First-principles data

| Formula | Symmetry | System | Functional | Remark | Result | lab value |
|---|---|---|---|---|---|---|
| TeO₂ (tellurium dioxide) | Ima2 | strained +3% in shear between [001] and [100] | CHGNet 0.3.0 (machine-learned potential) | - | energy difference ΔE with respect to the unstrained lattice -0.333 meV/atom; shear stress τ -0.064 GPa | - |
| ZrFeCo4 | F-43m | - | SevenNet-0 (machine-learned potential) | - | lowest zone-center optical phonon frequency (negative if imaginary) 82.84 cm⁻¹ | - |
| As₄Se₂S₃ | C2/c | - | r²SCAN+rVV10 | doubtful: it includes the strain energy of another functional's geometry | formation energy from the elements -0.10 eV per atom | - |
| Mo₄S₇Te | P3m1 | - | LDA | doubtful: the gap is so narrow that the bands may be crossed or inverted | calculated minimum direct band gap 0.724 eV | - |
| AlAgPtMo | F4̄3m | - | PET-OMat-S (machine-learned potential) | - | V/N 15.9 Å³/atom | - |
| CdAgCuGeSe₂Te₂ | P1 | - | PET-MAD-S 1.6 (machine-learned potential) | - | formation energy from the elements -0.30 eV per atom | - |
| C₂H₄Sb₄ | P2₁/c | (010) biaxial strain, ε = -2% | optB88-vdW | - | D(E) averaged from about 0.4 eV below to about 0.4 eV above EF 0.148 states/eV per atom | - |
| 1:2 ordered perovskite barium nickel niobate | - | - | PBEsol | doubtful | me* 0.99 m_0 | - |
| Cd₃BeS₄ | P4̄3m | - | PBEsol | - | formation energy from the elements -0.70 eV per atom | - |
| Bi₂HfAgTe₄ | P2/m | pressure: 2 GPa | LDA | - | D(E) averaged from about 0.2 eV below to about 0.2 eV above EF 0.810 states/eV per atom | - |
| GaCo₂PtSc₄ | R3̄m | - | PBEsol | without LO-TO splitting | highest optical phonon frequency at Γ 264 cm⁻¹ | - |
| C2Cl4N3P | Cmcm | - | rVV10 | - | V/N 19.0 Å³/atom | - |
| PtCs₄O₄ | C2/m | (001) biaxial strain, ε = +3% | PBEsol | - | V/N 24.5 Å³/atom | - |
| Ti₆C | P3̄1m | constrained to the Sc₆C lattice | MS0 | - | D(E) averaged from about 0.2 eV below to about 0.2 eV above EF 0.944 states/eV per atom | - |
| LaCuO3 | Pm-3m | at 8 GPa | vdW-DF3-opt2 | - | V/N 10.9 Å³/atom | LaCuO3 (P4/mmm) at ambient pressure: volume = 11.59 Å³/atom (diffraction) |
| Au₅Cr₃ | Cmmm | (001) biaxial strain, ε = +3% | PBEsol+DMFT | not the ground state | largest screened d-shell local moment in the paramagnetic phase 4.464 μB; maximum equal-time d-shell moment 4.530 μB | - |
| PdRb₂H₆ | Fm3̄m | - | PET-MAD-S 1.6 (machine-learned potential) | - | formation energy from the elements -0.25 eV per atom | - |
| TiSeS₄ | P2/m | (100) biaxial strain, ε = -2.4% | TASK | - | median photon energy of the optical transitions 3.033 eV | - |
| C₄H₄FN₃O | P2₁/c | - | HSE06+D3 | - | calculated minimum direct band gap 4.574 eV | - |
| MnAu3Ga | P21/m | - | PBEsol | - | formation energy from the elements -0.10 eV per atom | - |
| Tl₂Ni₃SeS | R3m | constrained to the Pd₃Tl₂SeS lattice | LDA | - | calculated electronic band gap 0.00 eV | - |
| CoPbF₄ | C2/m | - | PBEsol+SOC | - | net spin moment 0.50 μB per atom | - |
| CdAg₄Sc₅ | P4/mmm | - | PBEsol | - | formation energy from the elements -0.30 eV per atom | - |
| AlCo₂Fe₂ | R3̄m | - | r²SCAN | - | bulk modulus K 174 GPa | - |